Q: What does r²SCAN give for 4H-Ag (ε_biax = +2% in the (0001) plane, all other strains zero)?
A: The average nearest-neighbor distance is 2.917 Å, the distance from silver to the closest atom in its first coordination shell is 2.917 Å and the d_max from Ag to its first coordination shell is 2.968 Å.

Q: What does LDA give for double perovskite Sr2AlTaO6 (space group No. 225) (uniaxial strain ε = +2.4% along [001])?
A: The ΔE vs. the undeformed cell is 5.398 meV/atom and the longitudinal stress in uniaxial tension (+) or compression (−) is 6.091 GPa.

Q: What does LAK give for PtNi3Ge2Si2 (space group Amm2) (remark: doubtful: it includes the strain energy of another functional's geometry)?
A: The heat of formation is -0.20 eV per atom.

Task: estimate the GGA-PBEsol result for MgTiZnGa (space group No. 47).
Answer: bulk modulus 94 GPa

Task: estimate the GGA-PBEsol result for SrGaInS4 (space group No. 125).
Answer: c13 16.42 GPa, c33 115.1 GPa, c44 17.47 GPa, VRH Poisson's ratio 0.255, aggregate compressional wave velocity V_P 4.025 km s⁻¹ and transverse elastic wave velocity in the polycrystal 2.307 km s⁻¹

Q: What does GGA-PBEsol give for B2 CaPd?
A: The N(E) within ~0.4 eV of E_F is 0.376 states/eV per atom.

Q: What does SG4 give for Cd2Zn4S3Te3 (space group No. 156)?
A: The mean atomic volume is 25.3 Å3/atom.

Q: What does HSE give for Ce2Fe3CoP4 (space group No. 21)?
A: The calculated energy gap is 0.00 eV.

Q: What does HSE12s give for Mo2B3 (space group Imm2) (remark: without LO-TO splitting)?
A: The highest phonon wavenumber at q = 0 (without LO–TO splitting) is 833 cm-1.

Q: What does r²SCANh give for zinc-blende SiGe?
A: The calculated lowest direct bandgap is 2.663 eV.

Q: What does r²SCAN give for MgGa2Se2Te2 (space group No. 1) (remark: without LO-TO splitting)?
A: The highest phonon wavenumber at q = 0 (without LO–TO splitting) is 278 cm-1.

Q: What does GGA-PBEsol give for Sc4HfTiIn6 (space group No. 139) ((001) in-plane biaxial strain of +2.25%)?
A: The near-E_F spin polarization is 12.30 %, the largest single-site spin moment (m_max) is 0.327 μB, the ΔE vs. the undeformed cell is 7.136 meV/atom and the mean biaxial stress (tension positive) is 2.361 GPa.

Q: What does LDA give for Co2SiGe3 (space group No. 224)?
A: The N(E) within ~0.4 eV of E_F is 0.452 states/eV per atom, the highest phonon frequency at q = 0 for the cell used in the calculation is 295.5 cm-1 and the enthalpy of mixing ΔH_mix from the Fm-3m end members CoSi2 and CoGe2 is 31.86 meV/atom.

Task: estimate the r²SCAN+SOC result for Cd5ZnSe2Te4 (space group P3m1).
Answer: heat of formation -0.61 eV per atom

Task: estimate the PET-OMat-S (machine-learned potential) result for Ba2BiNbO6 (space group No. 148) ((0001) in-plane biaxial strain of -1%).
Answer: ΔE vs. the undeformed cell 2.121 meV/atom and mean biaxial stress (tension positive) -2.076 GPa

Task: estimate the r²SCAN+D3(BJ)-ATM result for LuTiNO2 (space group I212121).
Answer: heat of formation -2.96 eV per atom

Q: What does PET-OMAD-S (machine-learned potential) give for InAl2P2As (space group I-4m2)?
A: The G_Hill is 34.42 GPa, the VRH Young's modulus is 88.98 GPa, the c11 is 126.8 GPa, the c12 is 32.37 GPa, the c13 is 55.84 GPa and the c33 is 101.1 GPa.

Task: estimate the PBEsol+SOC result for YAu3P (space group No. 99).
Answer: N(E) within ~0.2 eV of E_F 0.366 states/eV per atom

Task: estimate the optB88-vdW result for HfZrSe2Te2 (space group No. 164) ((0001) in-plane biaxial strain of -0.5%).
Answer: N(E) within ~0.2 eV of E_F 0.273 states/eV per atom, ΔE vs. the undeformed cell 0.555 meV/atom and mean biaxial stress (tension positive) -0.550 GPa

Q: What does r²SCAN give for CsRbO2Cl (space group No. 8)?
A: The mean atomic volume is 29.4 Å3/atom.

Q: What does PET-OMAD-S (machine-learned potential) give for 15R-ZnS (uniaxial strain ε = -3% along [1-100])?
A: The mean atomic volume is 19.0 Å3/atom.
As measured, unstrained ZnS (15-layer polytype, R3m) has a volume of 19.85 Å³/atom (diffraction).

Q: What does r²SCAN give for MgHg2S3 (space group Imm2)?
A: The directionally averaged hole effective mass (harmonic mean) is 0.304 m_e.

Task: estimate the GGA-PBEsol result for Mg2AuAg (space group No. 123).
Answer: bulk modulus 83 GPa

Task: estimate the GGA-PBEsol result for Ti6Sc2O (space group No. 164).
Answer: mean atomic volume 16.5 Å3/atom

Q: What does r²SCAN+D4 give for Sr4BiTe2Br (space group No. 139)?
A: The lowest zone-center optical phonon frequency (negative if imaginary) is 46.89 cm-1, the average electronic part of the relative permittivity is 5.959 and the long-wavelength index of refraction (isotropic average) is 2.441.

Task: estimate the PBEsol+DMFT result for K2NbRuO6 (space group No. 123).
Answer: calculated energy gap 0.00 eV

Q: What does r²SCAN give for Mg2TiGa (space group P4/mmm)?
A: The heat of formation is -0.16 eV per atom.

Q: What does LDA give for Sc4Y3N7 (space group No. 160)?
A: The calculated energy gap is 0.00 eV.

Q: What does GGA-PBEsol give for CdZr2Al (space group No. 123)?
A: The heat of formation is -0.34 eV per atom.

Q: What does HSE give for Ta2PdSi2 (space group Immm)?
A: The N(E) within ~0.2 eV of E_F is 0.196 states/eV per atom, the G_Hill is 116.6 GPa, the VRH Young's modulus is 298.4 GPa, the VRH Poisson's ratio is 0.280, the aggregate compressional wave velocity V_P is 5.722 km s⁻¹ and the transverse elastic wave velocity in the polycrystal is 3.164 km s⁻¹.

Task: estimate the LDA result for CuInSiTe4 (space group No. 82).
Answer: lowest zone-center optical phonon frequency (negative if imaginary) 53.81 cm-1

Task: estimate the HSE result for PtAl4Ge (space group No. 123).
Answer: bulk modulus 105 GPa